Computed values

Experimentally, ZrSi2 (Cmcm) has a volume of 16.79 Å³/atom (diffraction). When zirconium disilicide in Cmmm is calculated with GGA-PBEsol, the cell volume per atom is 16.5 Å³ per atom. We ran GGA-PBEsol on Lu2PtAg in P4/mmm and found that its cell volume per atom is 20.4 Å³ per atom. We ran PET-OMAD-S (machine-learned potential) on MgZr3N in Pmmm (-2.4% [100] uniaxial strain) and found that its cell volume per atom is 18.2 Å³ per atom. When BeCd2O3 in Imm2 (-2.4% (001) biaxial strain) is calculated with MACE-MPA-0+D3(BJ) (machine-learned potential), the cell volume per atom is 12.2 Å³ per atom.